- InYN2 (I41/amd, no. 141): BLYP computed Eg^dir 1.286 eV
- hafnium(IV) sulfide, sheet, +1.5% in-plane uniaxial strain perpendicular to the shortest lattice vector: PBEsol computed Eg^dir 1.849 eV
- HgCaOS (P63mc, no. 186), under biaxial strain of +0.8% in the (0001) plane: HSE06@PBE computed Eg^dir 1.786 eV
- Ti2LaLiO6 (I-42m, no. 121): RPBE computed Eg^dir 2.010 eV
- SnO2 (Fd-3m): revPBE computed Eg^dir 1.671 eV [measured: SnO2 (P42/mnm): band gap 3.6 eV (n-type)]
- TaSbO5 (Pm): HSE06 computed Eg^dir 3.850 eV
- Mo4Se3S5 (Cm, no. 8), under biaxial strain of -2.4% in the (100) plane: PBE+D3(BJ) computed Eg^dir 1.126 eV
- BiSbSTe2 (R3m, no. 160): PBE0@PBE computed Eg^dir 1.135 eV
- LaScAl2O6 (R32): GW (G₀W₀@PBEsol) computed Eg^dir 6.259 eV
- 2H-zinc monosulfide: HSEsol computed Eg^dir 3.151 eV [measured: band gap 3.91 eV (2H, 2 K, gap at Gamma)]
- Ga3YN4 (C2/m, no. 12), constrained to the YSc3N4 lattice: PBE computed Eg^dir 0.497 eV
- Ca2ScNbO6 (P4/mmm): PBEsol computed Eg^dir 1.405 eV
- HgZnS2 (P63mc), on the lattice of HgZnSe2: HSE06 computed Eg^dir 0.841 eV
- Ca3PbF8 (Cmmm), +1.5% biaxial strain in the (001) plane: PBE computed Eg^dir 4.984 eV
- NaKH2S2 (Pm, no. 6): GW (G₀W₀@LDA) computed Eg^dir 4.930 eV
- La3Cs3Si2Br4 (Cc, no. 9): HSE06@PBE computed Eg^dir 1.200 eV
- NbVLi2O6 (R-3, no. 148): PBE+U computed Eg^dir 1.602 eV
- 3C-germanium carbide, under biaxial strain of -1% in the (001) plane: GW (G₀W₀@PBE) computed Eg^dir 4.281 eV
- B8 magnesium telluride, (10-10) in-plane biaxial strain of +2%, no out-of-plane cell relaxation: HSE06@PBE computed Eg^dir 2.651 eV [measured: unstrained MgTe (F-43m): band gap 3.67 eV (2 K)]
- hafnium(IV) chloride (C2/c, no. 15): HSE06 computed Eg^dir 5.171 eV
- SnSi4C5 (P3m1), +1.5% biaxial strain in the (0001) plane: PBEsol computed Eg^dir 2.385 eV
- PbCsClBr2 (P4/mmm, no. 123): HSE06 computed Eg^dir 2.564 eV [measured: PbCsClBr2 (alloy, Pnma): band gap 2.59 eV]
- corrosive sublimate, sheet, constrained to the CdCl2 lattice: PBE0@PBE computed Eg^dir 4.676 eV
- wurtzite aluminium arsenide: PBEsol0 computed Eg^dir 3.154 eV [measured: AlAs (zincblende, F-43m): smallest direct gap 3.0 eV]
- GeCO4 (F-43m): GW (G₀W₀@PBE) computed Eg^dir 6.853 eV
- zincblende cadmium monosulfide: LDA computed Eg^dir 0.860 eV [measured: band gap 2.42 eV (sphalerite, 298 K)]
- WHfO5 (Pm, no. 6), (010) in-plane biaxial strain of -3%, no out-of-plane cell relaxation: PBEsol (remark: doubtful: the gap is so narrow that the bands may be crossed or inverted) computed Eg^dir 0.263 eV
- 1T-hafnium(IV) selenide (P-3m1, no. 164), applied [11-20]–[0001] shear of +1.5%: WC computed Eg^dir 1.285 eV [measured: unstrained HfSe2 (1T, P-3m1): smallest direct gap 2.02 eV (reflectivity)]
- zincblende gallium mononitride: GW (G₀W₀@PBE) computed Eg^dir 2.739 eV [measured: band gap 3.3 eV (cubic)]
- GaAl3O6 (R3, no. 146): HSE06@PBE computed Eg^dir 6.761 eV [measured: GaAl3O6 (alloy, R-3c): band gap 7.88 eV (film, XPS energy-loss onset)]
- Mg2PbSe3 (P-3m1, no. 164): HSE06 computed Eg^dir 1.891 eV
- GeSi3O8 (Cmmm, no. 65), under biaxial strain of -0.8% in the (001) plane: HSE06@PBE computed Eg^dir 6.040 eV